Compound; Space group; System; Functional; Remark; Result; experiment
MgTiIrGa; F-43m; with the lattice vectors of MgTiIrAl; DFT-LDA; -; theoretical bandgap 1.0 eV; -
In7PAs6; R3m; uniaxial [11-20] strain of -1%; SevenNet-0+D3(BJ) (machine-learned potential); -; "strain energy per atom 0.503 meV per atom; uniaxial stress (tension positive) -0.587 GPa"; -
Hf2PtS6; P-3m1; uniaxial [11-20] strain of -1%; r²SCAN+D3(BJ); without LO-TO splitting; highest optical phonon frequency at Γ 344 1/cm; -
Ta4CuAl3; P3m1; -; HSE06 hybrid DFT; -; electronic density of states near the Fermi level (within about 0.2 eV) 0.588 states/eV per atom; -
CoMn8; I4/mmm; -; DFT (PBEsol); "not the ground state; doubtful"; heat of formation 0.0 eV/atom; -
FeB2; P63/mmc; -; HSEsol; -; frequency of the lowest Γ-point optical mode (negative values denote imaginary frequencies) 284.5 1/cm; -
WMo3Se8; P-6m2; -; DFT-LDA; -; theoretical bandgap 0.8 eV; -
MgZn3STeSe2; Pmm2; -; r2SCAN meta-GGA; -; ε(0) 9; -
MgRhSb; F-43m; -; HSE06 hybrid DFT; -; "electronic density of states near the Fermi level (within about 0.2 eV) 0.460 states/eV per atom; mean carrier speed at the Fermi energy 9.154 10⁵ m/s"; -
D022 VPd3; I4/mmm; +1% biaxial strain in the (001) plane; MEAM (force field); -; frequency of the lowest Γ-point optical mode (negative values denote imaginary frequencies) 162.4 1/cm; -
Ag2GaBTe2Se2; C2; -; DFT (PBEsol); doubtful; hole effective mass mh* harmonically averaged over directions 0.189 m_0; -
GaN (gallium nitride); R3m; ε_biax = -1.6% in the (0001) plane; PET-MAD-S 1.6 (machine-learned potential); -; average volume per atom 11 Å^3/atom; unstrained GaN (P63mc): volume = 11.52 Å³/atom (diffraction)